* tetragonal sodium lutetium oxide NaLuO$_{2}$ (I4$_{1}$/amd): HSE06@PBE theoretical smallest valence-to-conduction band gap at the same k-point 5.879 eV
* thallium bromide, 2D sheet, ε$_{biax}$ = +0.8% in plane: PW91 theoretical smallest valence-to-conduction band gap at the same k-point 2.986 eV
* wurtzite boron phosphide, at a pressure of 2.5 GPa: GFN1-xTB (tight binding) theoretical smallest valence-to-conduction band gap at the same k-point 2.612 eV; vs measured: BP (F-43m): smallest direct gap 4.25 eV (film, photo- and electroreflectance)
* monoclinic SnGeSb$_{4}$S$_{8}$ (Cm), at the lattice parameters of SnGeSb$_{4}$Se$_{8}$: HSE06@PBE theoretical smallest valence-to-conduction band gap at the same k-point 1.221 eV